DFT results

| Formula | Symmetry | System | Method | Remark | Result | measured |
|---|---|---|---|---|---|---|
| monoclinic SnWO5 | Cc, monoclinic | 6 GPa | r²SCAN | doubtful | hole mass (harmonic mean over directions) 7.060 m_e | - |
| monoclinic WP2 | C2/m, monoclinic | - | GGA-PBEsol | - | volume 14.5 Å³/atom | volume 14.60 Å³/atom (diffraction) |